lanthanum lead antimonide (La$_5$Pb$_3$Sb) in P6$_3$/mcm, Sn$_{Pb}$ center, x_Sn = 16.7%
functional: vdW-DF3-opt1
DOS within ~0.4 eV of E$_F$: 0.872 states/eV per atom

TaPt$_2$S$_3$Se$_3$ in P3m1, V$_{Ta}^{×}$ center, 36 atoms per supercell
functional: v2-sregTM
DOS within ~0.4 eV of E$_F$: 0.257 states/eV per atom

IrCo$_5$Ni intermetallic in I4mm, In$_{Ir}$ center, substituted fraction x = 1/5
functional: DFT-PBEsol
DOS within ~0.4 eV of E$_F$: 1.207 states/eV per atom
electron spin polarization in an energy window around E$_F$: -46.74 %
maximum site-projected spin moment: 1.750 μ_B

Ta3IrRh2 in P4/mmm, neutral Ta vacancy (next to 8 Rh and 4 Ta), 24-atom cell
functional: r2SCAN+SOC
DOS within ~0.4 eV of E$_F$: 0.712 states/eV per atom

Co$_4$PtNiAl$_2$ intermetallic in C2/m, Sn$_{Al}$ center, substituted fraction x = 1/8
functional: DFT-PBEsol
DOS within ~0.4 eV of E$_F$: 1.124 states/eV per atom
electron spin polarization in an energy window around E$_F$: -53.05 %
total spin magnetic moment of the cell: 21.73 μ_B
maximum site-projected spin moment: 1.379 μ_B

USbTe in P4/nmm
functional: DFT-r2SCAN
DOS within ~0.4 eV of E$_F$: 0.890 states/eV per atom
electron spin polarization in an energy window around E$_F$: 76.60 %
maximum site-projected spin moment: 2.569 μ_B
measured: ordered moment = 1.93 μB (tetragonal P4/nmm, single crystal, for U, magnetization)

SrCa$_2$YPt intermetallic in P2/m
functional: DFT-r2SCAN
DOS within ~0.4 eV of E$_F$: 0.738 states/eV per atom

Y$_3$PdAg$_2$ intermetallic in P4/mmm
functional: vdW-DF-C09
DOS within ~0.4 eV of E$_F$: 0.778 states/eV per atom

Ti$_3$GeN$_2$ in P6$_3$/mmc, V$_{Ge}^{×}$ center, 48 atoms per supercell
functional: DFT (LDA)
DOS within ~0.4 eV of E$_F$: 0.511 states/eV per atom

WRhCo$_2$ intermetallic in Amm2
functional: HSE03
DOS within ~0.4 eV of E$_F$: 0.435 states/eV per atom
electron spin polarization in an energy window around E$_F$: 7.15 %
maximum site-projected spin moment: 1.618 μ_B

scandium zirconium tin carbide (ScZrSnC) in P$\bar{6}$m2, Sc$_{Zr}^{×}$ center, 32 atoms per supercell
functional: DFT-r2SCAN
DOS within ~0.4 eV of E$_F$: 0.351 states/eV per atom

FeCo$_8$Ni$_3$ intermetallic in P$\bar{3}$1m
functional: DFT-HSE06
DOS within ~0.4 eV of E$_F$: 0.357 states/eV per atom
electron spin polarization in an energy window around E$_F$: -44.01 %
maximum site-projected spin moment: 3.164 μ_B